First-principles data

| compound | space group | case | theory | result | measured |
|---|---|---|---|---|---|
| 2H-NbTe2 | P63/mmc | - | r2SCAN+rVV10 | volume per atom 27.4 A^3/atom | NbTe2 (C2/m): volume = 26.20 Å³/atom (diffraction) |
| Y₆Ni₂Pt | Immm, no. 71 | - | r²SCAN | volume per atom 24.0 A^3/atom | - |
| CsSn₄O₈ | I4/m, no. 87 | - | r²SCAN | calculated band-gap energy 0.00 eV | - |
| CuC₄H₄O₄·H₂O | Pmn2₁, no. 31 | - | r2SCAN+U+rVV10 | calculated minimum direct energy gap 2.65 eV | - |
| AgSn₂Sb₃ | Immm, no. 71 | - | r²SCAN | volume per atom 27.0 A^3/atom | - |
| Co₂AlGe₂ | P3m1, no. 156 | - | r²SCAN | magnetization M 0.00 μB/atom | - |
| Ba₅As₂O₂ | Ima2, no. 46 | - | r2SCAN+rVV10 | volume per atom 31.7 A^3/atom | - |
| Sr₆Rh₅O₁₅ | R32, no. 155 | - | r²SCAN | Wulff shape elongation 1.93; particle flatness (Wulff model) 1; Wulff area fraction of the main facet family 64 %; average surface energy γ_avg of the Wulff particle 1.01 J/m^2; ΔEf (5 nm particle) -1.876 eV/atom | - |
| La2ZnO4 | Cmce | - | HSE | ΔEf -2.87 eV/atom | - |
| Hf₂BN | Cmcm, no. 63 | - | GGA-PBEsol | compression modulus 234 GPa | - |
| Ba2Nb5O9 | P4/mmm | - | a learned potential, on slabs that it relaxed and DFT didn't | mean surface energy γ of the equilibrium morphology (slabs relaxed by ML force field, not by DFT) 1.61 J/m^2; fractional contribution of the dominant facet family to the Wulff surface area, using MLFF-relaxed rather than DFT-relaxed slabs 30 %; flatness of the equilibrium crystal shape from slabs relaxed with a machine-learning potential rather than DFT 1.187; elongation of the Wulff construction from slabs optimized with a machine learning interatomic potential but not with DFT 1; equilibrium morphology sphericity (slabs optimised by ML potential, not by DFT) 0.90 | - |
| Ag2MoBr6 | P-31c | - | r2SCAN+rVV10 | calculated band-gap energy 0.00 eV | - |
| BiInS₃ | Pnma, no. 62 | - | r2SCAN+rVV10 | magnetization M 0.00 μB/atom | - |
| Zr₅Co₄Ni(010) | Cmcm, no. 63 | slab: large | r²SCAN | DFT-r2SCAN adsorption energy of atomic hydrogen -1.02 eV; DFT-r2SCAN adsorption energy of atomic oxygen -2.39 eV; r²SCAN adsorption energy difference ΔE_H* − ΔE_O* 1.37 eV | - |
| La₃SnO₆ | R-3, no. 148 | In on the Sn site (In_Sn) | r2SCAN, against HSE06's band edges | EC − ED 1.51 eV; acceptor transition level relative to the valence band maximum 1.80 eV; ionisation energy of the defect's deepest level with respect to the closer band edge 1.51 eV | - |
| Pb₁₆ThTi₇O₃₂ | Cm, no. 8 | - | r2SCANh | ΔEf -2.08 eV/atom | - |